| Formula | Symmetry | measured | Method | Remark | Calculated electronic band gap [eV] |
|---|---|---|---|---|---|
| BaCoF4 | Cc | - | HSE06 | - | 5.14 |
| MnNa3K3Br8 | R-3m | - | HSE06 | - | 4.79 |
| AuPtNb2 | P4/mmm | - | r2SCAN | - | 0.00 |
| AlFeSi2 | Cmcm | - | HSE06 | - | 0.00 |
| NpU2Tl3Te6 | C2/m | - | HSE06 | - | 1.00 |
| CrSbS4 | C2/m | - | HSE06 | - | 0.87 |
| InAuMg2Ba | I4mm | - | r2SCAN | - | 0.00 |
| Sn2CuLa8 | C2/m | - | r2SCAN | - | 0.00 |
| PaS2Br2 | C2/m | - | r2SCAN+rVV10 | - | 0.24 |
| TmAuGe | P63mc | - | HSE06 | 4f levels left out | 0.00 |
| Ru2Te3Se | Pm | - | HSE06 | - | 0.00 |
| CsPb(CO3)F | P-6m2 | band gap 4.15 eV | HSE06 | - | 4.71 |
| C11H12Cl2N2OS | P-1 | - | HSE06 | - | 4.13 |
| SnI2O6F2 | P21 | band gap 4.08 eV | HSE06 | - | 4.97 |
| Na3MnRh3O8 | R-3m | - | r2SCAN+U | - | 1.16 |
| TiFeO3 | P1 | - | GW (G₀W₀@r2SCAN) | - | 1.07 |
| Np2UO6 | Immm | - | HSE06 | - | 1.96 |
| C2H6Te2 | C2/c | - | HSE06 | - | 2.11 |
| AuFe2Br8 | C2/m | - | r2SCAN+U+rVV10 | - | 0.41 |
| Sn3Se2S | Immm | - | HSE06 | - | 0.00 |
| ZrCu4Te4 | I-42m | - | r2SCAN+rVV10 | - | 1.31 |
| Ruddlesden-Popper Zr2Ba3S7 | I4/mmm | Zr2Ba3S7 (P42/mnm): band gap 1.28 eV (single crystal, 295 K, photoluminescence peak) | HSE06 | - | 1.24 |
| Am(OH)2Cl | P21/m | - | HSE06 | - | 3.37 |
| Mn4MoTa5 | P4/mmm | - | r2SCAN | - | 0.00 |
| spinel Si3N4 | - | band gap 4.8 eV (cubic spinel, powder, soft X-ray absorption and emission spectroscopy) | HSE06 | - | 4.76 |
| Pa2ICl8 | C2/m | - | HSE06 | - | 0.84 |
| InBa2Se4 | P2_1/m | - | HSE06 | - | 0.00 |
| YW2Fe10 | Immm | - | r2SCAN | - | 0.00 |
| InPtNiHf | F-43m | - | r2SCAN | - | 0.00 |
| Cu4S2Cl5 | P-1 | - | HSE06 | - | 0.00 |
| CuTl2Cl3F | Immm | - | r2SCAN+U | - | 1.29 |
| FeVP2O8F2 | P-1 | - | r2SCAN+U | - | 1.60 |